We ran PBEsol+D3(BJ) on 2H-silicon carbide (space group P6_3mc, no. 186) and found that its theoretical smallest direct gap is 3.872 eV. Measurements on SiC (cubic, F-43m) find a smallest direct gap of 6.0 eV (300 K).

We ran hybrid DFT (HSE06) on Pb2HfSnO6 (lead hafnium tin oxide) (space group Pmm2, no. 25) and found that its theoretical smallest direct gap is 3.824 eV.

When wurtzite aluminum nitride (-1.5% biaxial strain in the (11-20) plane) is calculated with PBE+D3(BJ), the theoretical smallest direct gap is 4.396 eV. Experimentally, unstrained AlN (P63mc) has a band gap of 6.0 eV (direct).

When HfSnO4 (space group P-4m2) is calculated with r²SCAN0, the theoretical smallest direct gap is 4.560 eV.

We ran PBE+D3(BJ) on GaBP2 (space group P3m1, no. 156) and found that its theoretical smallest direct gap is 0.927 eV.

When marcasite iron disulfide (space group Pnnm, no. 58) (+3% biaxial strain in the (001) plane) is calculated with GW (G0W0 from PBEsol) (remark: doubtful: the step to a band edge, which was taken from another method's bands, may not hold here), the theoretical smallest direct gap is 1.008 eV.

When zinc blende SiGe (space group F-43m, no. 216) is calculated with WC, the theoretical smallest direct gap is 1.447 eV.

We ran hybrid DFT (HSE06) on HfGe3O8 (space group P-42m, no. 111) and found that its theoretical smallest direct gap is 3.564 eV.

We ran PBE+D3(BJ) on HfSSe (space group P3m1, no. 156) (+6.75% shear strain between [1-100] and [0001]) and found that its theoretical smallest direct gap is 1.452 eV.

When hexagonal LaH3O3 (space group P63/m) is calculated with LAK, the theoretical smallest direct gap is 4.096 eV.

We ran HSEsol on a 2D sheet of Bi2SeTe2 and found that its theoretical smallest direct gap is 1.681 eV.

We ran HSE06@PBE on GeSi7C8 (space group P3m1) and found that its theoretical smallest direct gap is 4.375 eV.

We ran DFT (r2SCAN) on Ca4As2Se (space group P-6m2, no. 187) and found that its theoretical smallest direct gap is 0.564 eV.

We ran DFT (r2SCAN) on Sc4YBN6 (space group P3m1, no. 156) and found that its theoretical smallest direct gap is 1.913 eV.

We ran hybrid DFT (HSE06) on NaBiTe2 (sodium bismuth telluride) (space group I4_1/amd, no. 141) (+6.75% shear strain between [110] and [001]) (remark: doubtful: the cells may differ in a second way, such as a distortion that only some of them made, so their differences needn't come from the stated change) and found that its theoretical smallest direct gap is 1.014 eV.

We ran DFT-PBEsol on a 2D sheet of Mo2SSe3 (+4% uniaxial strain along a shortest lattice vector) and found that its theoretical smallest direct gap is 1.338 eV.

We ran DFT-PBEsol on a 2D sheet of tungsten sulfoselenide (+1.5% uniaxial strain along a shortest lattice vector) and found that its theoretical smallest direct gap is 1.572 eV.

We ran hybrid DFT (HSE06) on SrTiO2Se (space group Pmm2, no. 25) (at 5 GPa) and found that its theoretical smallest direct gap is 2.257 eV.

When Ga3PAsSb (space group Imm2, no. 44) (+0.5% biaxial strain in the (001) plane) is calculated with PBEsol+D3(BJ), the theoretical smallest direct gap is 0.306 eV.

We ran DFT (LDA) on BaBiO2Cl (space group Cmcm, no. 63) (+2% biaxial strain in the (001) plane, other dimensions held) and found that its theoretical smallest direct gap is 3.266 eV. In experiments on unstrained BaBiO2Cl (Cmcm), the band gap is 3.71 eV (powder, UV-vis diffuse reflectance).

We ran HSE06@PBE on α-quartz-type gallium arsenate (-2.4% uniaxial strain along [11-20]) and found that its theoretical smallest direct gap is 5.182 eV.

When Co3O4 (space group Fd-3m) is calculated with HSEsol, the theoretical smallest direct gap is 2.991 eV and the largest spin moment on one atom is 2.419 μB. Measurements on it find an ordered moment of 3.02 μB (normal spinel, for Co).

When a sheet of Sn2SSe3 is calculated with DFT (r2SCAN), the theoretical smallest direct gap is 1.321 eV.

We ran GW (G0W0 from PBE) on WCrO6 (tungsten chromium oxide) (space group Pm, no. 6) and found that its theoretical smallest direct gap is 4.266 eV.

We ran HSE06@PBE on tin disulfide (space group Fd-3m, no. 227) (+1% biaxial strain in the (001) plane) and found that its theoretical smallest direct gap is 2.025 eV. Experimentally, unstrained SnS2 (P-3m1) has a smallest direct gap of 2.88 eV (optical measurement).

When LuBaPI2 (space group P-6m2, no. 187) (at 6 GPa) is calculated with DFT-PBEsol, the theoretical smallest direct gap is 0.493 eV.

We ran DFT (LDA) on CdHgZnS3 (cadmium mercury zinc sulfide) (space group Imm2, no. 44) (+4.5% shear strain between [001] and [100]) and found that its theoretical smallest direct gap is 0.544 eV.

When chernovite (yttrium arsenate) is calculated with DFT-PBE, the theoretical smallest direct gap is 3.678 eV.

When ferroelectric orthorhombic hafnium oxide is calculated with DFT-PBE, the theoretical smallest direct gap is 4.724 eV. Measurements on HfO2 (phase not stated) find a smallest direct gap of 5.9 eV.

When TiPb2S6 (titanium lead sulfide) (space group P-3m1, no. 164) is calculated with PBE0 (remark: doubtful: the step to a band edge, which was taken from another method's bands, may not hold here), the theoretical smallest direct gap is 1.807 eV.

When cuprite (cuprous oxide) is calculated with revPBE, the theoretical smallest direct gap is 0.465 eV. When it is measured, the band gap is 2.1 eV (298 K).

When Al4P3As (space group R3m, no. 160) (+3% shear strain between [0001] and [11-20]) is calculated with HSEsol, the theoretical smallest direct gap is 2.776 eV.